PET-OMat-S (machine-learned potential) gives ordered Ba0.5Ca0.5 (space group Pm-3m, no. 221) a V/N of 53.3 A^3/atom.
PBEsol predicts that gallium aluminum antimonide (Ga2AlSb3) (space group Imm2, no. 44) has a V/N of 28.8 A^3/atom.
LDA gives potassium rubidium tungsten chloride (KRbWCl6) (space group F-43m, no. 216) a V/N of 23.6 A^3/atom.
vdW-DF2 predicts that Ag4I3Br (space group Pm-3m) has a V/N of 31.7 A^3/atom.
MACE-MPA-0 (machine-learned potential) predicts that CaPbSnHfO6 (space group Pmm2, no. 25) has a V/N of 14.1 A^3/atom.
MACE-MPA-0+D3(BJ) (machine-learned potential) predicts that TeSeO6 (space group C2) has a V/N of 13.7 A^3/atom.
PET-MAD-S 1.6 (machine-learned potential) gives Na4CrSO8 (space group Amm2, no. 38) a V/N of 12.9 A^3/atom.
PBEsol+D3(BJ) gives silver tetrafluoroaurate (space group I4/mcm, no. 140) a V/N of 14.0 A^3/atom. When it is measured, the volume is 15.12 Å³/atom (diffraction).
AM05 predicts that calcium magnesium fluoride (CaMgF4) (space group P4/mmm, no. 123) has a V/N of 11.8 A^3/atom.
PBE gives palladium (space group Fm-3m, no. 225) a V/N of 15.5 A^3/atom. Measurements on it find a volume of 14.75 Å³/atom (diffraction).
PET-OMat-S (machine-learned potential) predicts that Cu3Al intermetallic (space group Pmmn, no. 59) has a V/N of 12.4 A^3/atom.
GFN1-xTB (tight binding) gives Al3InGa2P3As3 (space group Cm, no. 8) a V/N of 22.6 A^3/atom.